Computed values

Crystal; Symmetry; experimental value; Theory; Formation energy [eV/atom]
ZrV2Ga4; I4/mmm; -; r2SCAN; -0.50
ScAl(BO3)2; R-3, No. 148; -; r2SCAN; -3.12
Ca26BiS27; I4/mmm, No. 139; -; r2SCAN; -2.35
Mg3Zr; Fm-3m, No. 225; -; r2SCAN; 0.11
LiP; P2_1/c, No. 14; -; r2SCAN; -0.61
ScNi2Zn; Fm-3m, No. 225; -; r2SCAN; -0.40
Tl2CaO4; Fd-3m, No. 227; -; r2SCAN; -1.47
NdPO4; P2_1/c, No. 14; formation enthalpy = -1965 kJ/mol, or -3.394 eV/atom (monazite, powder, 298.15 K, high temperature drop solution calorimetry); r2SCAN; -3.26
Ba2GdAlO5; P2_1/m, No. 11; -; r2SCAN; -3.30
Be4WO7; P63mc; -; r2SCAN; -2.73
CoNiP; F-43m, No. 216; -; r2SCAN; -0.51
HfTe2; P63mc; -; r²SCAN+rVV10; -0.97
ThNi; P21/m; -; PBE; -0.44
Li2ZnSiO4; Pc, No. 7; -; r2SCAN; -2.50
AgNbO(SeO3)2; Cmcm, No. 63; -; HSE06+D3; -1.29
TlGaF6; R-3, No. 148; -; r²SCAN+rVV10; -2.48